| Formula | Symmetry | System | observed | Method | Remark | Result |
|---|---|---|---|---|---|---|
| CaPd₂SiAs | No. 107 | - | - | DFT (r2SCAN) | - | lattice parameter a 4.191 Å; lattice parameter c 10.22 Å; ρ 6.586 g/cc; average nearest-neighbor distance ⟨d_NN⟩ 2.541 Å |
| Mg3SSe2 | Immm | -1% biaxial strain in the (001) plane | - | DFT (r2SCAN) | - | lattice parameter a 3.759 Å; cell length b 5.326 Å; lattice parameter c 11.47 Å; ρ 3.802 g/cc; average nearest-neighbor distance ⟨d_NN⟩ 2.638 Å; minimum first-shell coordination distance d_min of Se 2.665 Å |
| CoNiCuSn2 | P3m1 | +2% biaxial strain in the (11-20) plane | - | DFT (r2SCAN) | - | lattice parameter a 4.221 Å; lattice parameter c 5.251 Å; ρ 8.746 g/cc; average nearest-neighbor distance ⟨d_NN⟩ 2.533 Å; minimum first-shell coordination distance d_min of Cu 2.616 Å; longest Cu–neighbour distance in the first coordination sphere 2.981 Å |
| Cs₂KCdF₆ | No. 12 | - | - | DFT-PBEsol | - | lattice parameter a 11.33 Å; cell length b 6.523 Å; lattice parameter c 6.574 Å; ρ 4.452 g/cc; average nearest-neighbor distance ⟨d_NN⟩ 2.361 Å; β (conventional cell) 125.3 deg |
| In4AlP2As3 | R3m | - | - | DFT (r2SCAN) | - | lattice parameter a 4.199 Å; lattice parameter c 51.51 Å; ρ 4.896 g/cc; average nearest-neighbor distance ⟨d_NN⟩ 2.538 Å |
| TiNbAu | No. 129 | - | - | DFT (r2SCAN) | - | lattice parameter a 3.338 Å; lattice parameter c 9.276 Å; ρ 10.85 g/cc; average nearest-neighbor distance ⟨d_NN⟩ 2.762 Å; minimum first-shell coordination distance d_min of Nb 2.798 Å; longest Nb–neighbour distance in the first coordination sphere 3.338 Å |
| NaLiCdO₂ | No. 156 | -1.5% biaxial strain parallel to (112̄0) | - | DFT (r2SCAN) | - | lattice parameter a 3.355 Å; lattice parameter c 6.141 Å; ρ 4.775 g/cc; average nearest-neighbor distance ⟨d_NN⟩ 2.123 Å; minimum first-shell coordination distance d_min of O 1.938 Å; longest O–neighbour distance in the first coordination sphere 2.389 Å |
| SrAg₂Zn | No. 160 | - | - | DFT (r2SCAN) | - | lattice parameter a 4.581 Å; lattice parameter c 16.09 Å; ρ 6.281 g/cc; average nearest-neighbor distance ⟨d_NN⟩ 2.822 Å |
| ScGaAlN₃ | No. 107 | under 10 GPa | - | DFT (r2SCAN) | - | lattice parameter a 3.014 Å; lattice parameter c 12.49 Å; ρ 5.377 g/cc; average nearest-neighbor distance ⟨d_NN⟩ 2.010 Å; minimum first-shell coordination distance d_min of Al 1.958 Å; longest Al–neighbour distance in the first coordination sphere 2.131 Å |
| ordered Mg₀.₅Hg₀.₅S | No. 156 | - | - | hybrid DFT (HSE06) | - | lattice parameter a 4.114 Å; lattice parameter c 13.28 Å; ρ 4.931 g/cc; average nearest-neighbor distance ⟨d_NN⟩ 2.493 Å |
| MgRu2Al3 | P4/mmm | - | - | DFT (r2SCAN) | - | lattice parameter a 3.073 Å; lattice parameter c 9.348 Å; ρ 5.780 g/cc; average nearest-neighbor distance ⟨d_NN⟩ 2.595 Å |
| stannite-type Cu₂CoSiS₄ | - | - | a = 5.27, c = 10.327 Å (stannite, 300 K), density = 3.9764 g/cm³ (tetragonal, calculated from X-ray cell) | DFT (r2SCAN) | not the ground state | lattice parameter a 5.195 Å; lattice parameter c 10.42 Å; ρ 4.043 g/cc; average nearest-neighbor distance ⟨d_NN⟩ 2.205 Å |
| SrPb2O2Cl2 | C2/m | - | - | r2SCAN+rVV10 | - | lattice parameter a 13.25 Å; cell length b 3.880 Å; lattice parameter c 8.110 Å; ρ 6.021 g/cc; average nearest-neighbor distance ⟨d_NN⟩ 2.462 Å; β (conventional cell) 126.9 deg |
| Ca4PbTe5 | I4/mmm | - | - | hybrid DFT (HSE06) | - | lattice parameter a 4.533 Å; lattice parameter c 32.09 Å; ρ 5.064 g/cc; average nearest-neighbor distance ⟨d_NN⟩ 3.191 Å; minimum first-shell coordination distance d_min of Ca 3.180 Å; longest Ca–neighbour distance in the first coordination sphere 3.225 Å |
| GaCl₂I | No. 12 | - | - | r2SCAN+D3(BJ) | - | lattice parameter a 12.08 Å; cell length b 7.423 Å; lattice parameter c 7.385 Å; ρ 3.230 g/cc; average nearest-neighbor distance ⟨d_NN⟩ 2.260 Å; β (conventional cell) 123.8 deg |
| MgZnO2 | P3m1 | +1.5% uniaxial strain along [0001] | - | DFT (r2SCAN) | - | lattice parameter a 3.248 Å; lattice parameter c 5.207 Å; ρ 4.249 g/cc; average nearest-neighbor distance ⟨d_NN⟩ 1.974 Å; minimum first-shell coordination distance d_min of Zn 1.985 Å; longest Zn–neighbour distance in the first coordination sphere 1.988 Å |
| Ag₂SrSnCl₆ | No. 146 | - | - | DFT (r2SCAN) | - | lattice parameter a 7.150 Å; lattice parameter c 18.77 Å; ρ 3.805 g/cc; average nearest-neighbor distance ⟨d_NN⟩ 2.716 Å; mean Ag–neighbor distance (6 nearest neighbors) 2.783 Å |
| Sr2AlNbO6 | Fm-3m | - | a = 7.786 Å (experimental cell edge) | DFT (r2SCAN) | - | lattice parameter a 7.787 Å; ρ 5.501 g/cc; average nearest-neighbor distance ⟨d_NN⟩ 2.087 Å |
| YNi₄Al | No. 65 | - | - | DFT (r2SCAN) | - | lattice parameter a 4.975 Å; cell length b 8.381 Å; lattice parameter c 3.978 Å; ρ 7.022 g/cc; average nearest-neighbor distance ⟨d_NN⟩ 2.494 Å |
| Sc2O2S | P-3m1 | - | - | DFT (r2SCAN) | - | lattice parameter a 3.541 Å; lattice parameter c 6.268 Å; ρ 3.757 g/cc; average nearest-neighbor distance ⟨d_NN⟩ 2.233 Å |
| SrMgCu2 | R-3m | - | - | DFT (r2SCAN) | - | lattice parameter a 4.462 Å; lattice parameter c 15.96 Å; ρ 4.325 g/cc; average nearest-neighbor distance ⟨d_NN⟩ 2.711 Å |
| CaAgTeI | No. 166 | - | - | HSE06+D3 | - | lattice parameter a 4.556 Å; lattice parameter c 43.88 Å; ρ 5.084 g/cc; average nearest-neighbor distance ⟨d_NN⟩ 2.997 Å |
| C40 titanium disilicide | No. 180 | - | TiSi2 (P6422): a = 4.69, c = 6.49 Å (film, Bragg-Brentano X-ray diffraction); TiSi2 (orthorhombic, Fddd): density = 4150 kg/m³ | DFT (r2SCAN) | - | lattice parameter a 4.707 Å; lattice parameter c 6.557 Å; ρ 4.119 g/cc; average nearest-neighbor distance ⟨d_NN⟩ 2.563 Å |
| TiP₂O₆F₂ | No. 164 | - | - | HSE06+D3 | - | lattice parameter a 5.217 Å; ρ 2.855 g/cc; average nearest-neighbor distance ⟨d_NN⟩ 1.546 Å; minimum first-shell coordination distance d_min of P 1.500 Å; longest P–neighbour distance in the first coordination sphere 1.542 Å |